DFT results

Ba2NiNpS5 (Cmc21, No. 36) was studied in r²SCAN+rVV10, where its volume equals 25.6 Å³ per atom.
Co7NiP4 (Pm) was studied in r²SCAN, where its volume equals 10.6 Å³ per atom.
La2Rh2Ge (C2/c) was studied in r²SCAN, where its volume equals 21.9 Å³ per atom.
Within r²SCAN, Y4ScSe4 (I4/m, No. 87) is found to have a volume of 24.8 Å³ per atom.
Within r²SCAN+rVV10, Cs3Rb2TlBr6 (C2/m, No. 12) is found to have a volume of 42.6 Å³ per atom.
WMo3Te2Se2S4 (P3m1, No. 156) was studied in r²SCAN+rVV10, where its volume equals 20.4 Å³ per atom.
Within r²SCAN+rVV10, C6H4BCl3N2Se (C2/m, No. 12) is found to have a volume of 14.0 Å³ per atom. Experimentally, C6H4BCl3N2Se (C2/m) has a volume of 14.43 Å³/atom (296 K, diffraction).
Ce3Pb4Sn3 (Cmmm, No. 65) was studied in r²SCAN, where its volume equals 29.0 Å³ per atom.
Within r²SCAN, Ta12P7 (P-6, No. 174) is found to have a volume of 15.5 Å³ per atom.
La5CSe4 (I4, No. 79) was studied in r²SCAN+rVV10, where its volume equals 26.8 Å³ per atom.
MnGaAlSe4 (I-4, No. 82) was studied in r²SCAN+rVV10, where its volume equals 24.7 Å³ per atom.
Ba2SrAl2Ge2 (Immm, No. 71) was studied in r²SCAN, where its volume equals 30.7 Å³ per atom.
Within r²SCAN, La3Pd7Si4 (C2/m, No. 12) is found to have a volume of 18.6 Å³ per atom.
C14H14Mn2NO8P (P-1) was studied in r²SCAN+rVV10, where its volume equals 10.9 Å³ per atom.
Within r²SCAN, Sc6Fe2Cu (Immm) is found to have a volume of 19.7 Å³ per atom.
Within r²SCAN, Sr2Ca6PtAg (Fm-3m, No. 225) is found to have a volume of 39.6 Å³ per atom.